Calculated properties

We ran HSE06 hybrid DFT on C15H11Cl2NOS (#2) and found that its calculated smallest valence-to-conduction band separation at the same k-point is 4.43 eV and its calculated SOC-corrected band gap is 4.38 eV.
We ran r2SCAN+rVV10 shifted to the HSE06 gap on Ce1 Cl4 H2 Pr1 (#187) and found that its refractive index extrapolated to infinite wavelength is 1.79, its ion-clamped dielectric constant is 3.22, its optical constant n at 589 nm is 1.82, its long-wavelength refractive-index anisotropy is 0.112, its optical birefringence at 589 nm is 0.120 and its Abbe number (ν_d) is 53.
We ran r2SCAN meta-GGA on F4 Rb1 Tl1 (#57) and found that its calculated direct gap E_g,dir with spin-orbit coupling included is 3.43 eV.
When Ce1 Cl6 Ni1 (#162) is calculated with r2SCAN+U+rVV10, the absolute value of eQV_zz/h at the chlorine nucleus is 15.0 MHz and the highest Cl NQR frequency is 8.57 MHz.
We ran r2SCAN+rVV10 on K3 La1 Te6 Th2 (#12) and found that its density of states at the Fermi level with spin-orbit coupling is 0.57 per eV per atom.
When N1 Na1 O1 (phase not stated) is measured, the density is 2.47 g/cm³. When N1 Na1 O1 (#14) is calculated with r2SCAN meta-GGA, the E above hull is 72 meV atom⁻¹, the cohesive energy is 3.72 eV atom⁻¹ and the mass per unit volume is 2.54 g cm⁻³.
We ran r2SCAN shifted to the HSE06 gap on B2 Ca1 Mg1 O5 (#14) and found that its refractive index extrapolated to infinite wavelength is 1.66, its ion-clamped dielectric constant is 2.75, its optical constant n at 589 nm is 1.67, its long-wavelength refractive-index anisotropy is 0.041, its optical birefringence at 589 nm is 0.043 and its Abbe number (ν_d) is 73.
We ran r2SCAN meta-GGA on Au4 Ba1 In2 (#140) and found that its Ba 5p orbital occupancy per atom is 6.0, its normalized first moment of the occupied Ba 5p projected density of states about E_F is -14.14 eV, its Au 5d orbital occupancy per atom is 9.7, its normalized first moment of the occupied Au 5d projected density of states about E_F is -4.67 eV, its In 5s orbital occupancy per atom is 1.4 and its normalized first moment of the occupied In 5s projected density of states about E_F is -5.81 eV.
When Cl8 Fe7 O18 Sb10 (P-1) is measured, the volume is 17.82 Å³/atom (293 K, diffraction). We ran r2SCAN+U+rVV10 on Cl8 Fe7 O18 Sb10 (#2) and found that its average volume per atom is 17.7 A^3/atom.
When N4 Na2 Re1 Y1 (#24) is calculated with r2SCAN meta-GGA, the shortest Re–N distance is 1.80 Å, the shortest Y–N distance is 2.28 Å and the shortest Na–N distance is 2.31 Å.
When Al1 In2 Zr1 (#123) is calculated with r2SCAN meta-GGA, the absolute value of eQV_zz/h at the indium nucleus is 177 MHz, the highest In NQR frequency is 29.5 MHz, the V_zz at the Al nucleus is 2.82 ×10²¹ V/m², the asymmetry parameter η of the Al EFG tensor is 0.00, the absolute value of eQV_zz/h at the aluminum nucleus is 10.0 MHz and the highest Al NQR frequency is 3.00 MHz.
When Pt2 Te1 (#12) is calculated with r2SCAN meta-GGA, the Pt 5d orbital occupancy per atom is 9.0, the normalized first moment of the occupied Pt 5d projected density of states about E_F is -3.20 eV, the Te 5s orbital occupancy per atom is 1.8, the normalized first moment of the occupied Te 5s projected density of states about E_F is -12.33 eV, the Te 5p orbital occupancy per atom is 3.9 and the normalized first moment of the occupied Te 5p projected density of states about E_F is -4.69 eV.